{"compound": "ScNaF4", "space_group": "P4/mmm", "method": "DD-PBE0", "calculated smallest direct gap [eV]": 11.17}
{"compound": "ordered Cs2CaTe0.5S1.5", "space_group": "Cm", "method": "HSE", "mean distance from Te to its 2 nearest neighbours [Å]": 3.078, "mean distance from S to its 2 nearest neighbours [Å]": 2.715}
{"compound": "ordered Mg0.6Zn0.4S0.6Se0.4", "space_group": "Cm", "method": "vdW-DF2", "energy of formation [eV/atom]": -1.31}
{"compound": "tantalum cobalt germanide (TaCoGe)", "space_group": "P4/nmm", "system": "+1.5% uniaxial strain along [001], other dimensions held", "method": "SevenNet-l3i5 (machine-learned potential)", "lowest optical phonon at the zone centre (negative if imaginary) [cm⁻¹]": 71.87}
{"compound": "ordered Mg0.5Zn0.5O", "space_group": "Pmmn", "method": "r2SCAN+D4", "volume [Å³/atom]": 9.4}
{"compound": "SnGe3SeTe3", "space_group": "Pm", "method": "r2SCAN+rVV10+SOC", "mean electron mass [m_e]": 0.20}
{"compound": "HgBe4Se4Te", "space_group": "Imm2", "method": "HSE", "remark": "without LO-TO splitting", "top optical phonon [cm-1]": 569}
{"compound": "Ba3SiO", "space_group": "Imma", "method": "GGA-PBEsol", "remark": "without LO-TO splitting", "top optical phonon [cm-1]": 310}
{"compound": "potassium actinium lanthanum selenide (K2AcLaSe4)", "space_group": "P2/m", "method": "r²SCAN", "lattice constant a [Å]": 7.809, "lattice constant b [Å]": 4.508, "lattice constant c [Å]": 8.062, "density [g/cm³]": 4.698, "mean distance to the nearest neighbour [Å]": 3.142, "β of the conventional cell [°]": 108.8}
{"compound": "scandium cobalt boride (ScCo3B2)", "space_group": "P6/mmm", "system": "+2% uniaxial strain along [11-20]", "method": "MACE-MPA-0 (machine-learned potential)", "lowest optical phonon at the zone centre (negative if imaginary) [cm⁻¹]": 148.8}
{"compound": "ZrAgGa", "space_group": "P-6m2", "method": "r²SCAN", "volume [Å³/atom]": 18.3}
{"compound": "ordered Ti0.75Zr0.25C", "space_group": "P-6m2", "method": "HSE", "calculated band gap [eV]": 0.00}
{"compound": "zinc telluride (ZnTe)", "space_group": "P-3m1", "experiment": "ZnTe (F-43m): thermal conductivity 0.18 W/(cm K) (300 K, lattice part); ZnTe (cubic, F-43m): thermal conductivity 0.18 W/(cm K) (300 K)", "method": "PET-OMAD-S+D3(BJ) (machine-learned potential)", "mean lattice thermal conductivity at 300 K [W/(m K)]": 4.735, "lattice thermal conductivity across the c axis at 300 K [W/(m K)]": 6.410, "lattice thermal conductivity along the c axis at 300 K [W/(m K)]": 1.385, "mean lattice thermal conductivity at 300 K with a single isotope of each element [W/(m K)]": 4.826}
{"compound": "intermetallic Rh10SnPb", "space_group": "C2/m", "system": "+2% uniaxial strain along [100], other dimensions held", "method": "r²SCAN", "lowest optical phonon at the zone centre (negative if imaginary) [cm⁻¹]": 72.84}
{"compound": "intermetallic Ag2LaZn3", "space_group": "P6/mmm", "method": "GGA-PBEsol", "remark": "without LO-TO splitting", "top optical phonon [cm-1]": 202}
{"compound": "NaCaAt3", "space_group": "P63/mmc", "system": "at 2 GPa", "method": "r²SCAN", "remark": "without LO-TO splitting", "top optical phonon [cm-1]": 261}
{"compound": "intermetallic HfMoV4", "space_group": "F-43m", "method": "TM", "volume [Å³/atom]": 15.0}
{"compound": "intermetallic Ba3La", "space_group": "Cmmm", "system": "on the lattice of Ba3Sr", "method": "r²SCAN", "mean distance to the nearest neighbour [Å]": 4.149, "mean distance from the La site to its 8 nearest neighbours [Å]": 4.210}
{"compound": "hcp Al", "space_group": "P63/mmc", "experiment": "Al (Fm-3m): volume 16.41 Å³/atom (diffraction)", "method": "rSCAN", "volume [Å³/atom]": 16.0}
{"compound": "In3B2P2Sb3", "space_group": "R3m", "method": "GGA-PBEsol", "lowest optical phonon at the zone centre (negative if imaginary) [cm⁻¹]": 19.33}
{"compound": "barium zirconium oxide (Ba6ZrO8)", "space_group": "Fm-3m", "method": "SevenNet-0 (machine-learned potential)", "volume [Å³/atom]": 21.4}
{"compound": "BaSO4", "space_group": "I41/amd", "experiment": "BaSO4 (orthorhombic, Pnma): density 4.5 g/cm³ (298 K)", "method": "r²SCAN", "density [g/cm³]": 4.024, "mean distance to the nearest neighbour [Å]": 1.684, "lattice constant a [Å]": 7.551, "lattice constant c [Å]": 6.757, "mean distance from the Ba site to its 8 nearest neighbours [Å]": 2.741}
{"compound": "ordered BeHg2Te0.5Se2.5", "space_group": "Cm", "system": "-4.5% biaxial strain in the (001) plane, other dimensions held", "method": "r²SCAN", "remark": "without LO-TO splitting", "top optical phonon [cm-1]": 558}
{"compound": "intermetallic HfTaMo4", "space_group": "Cmmm", "method": "GGA-PBEsol", "bulk modulus [GPa]": 230}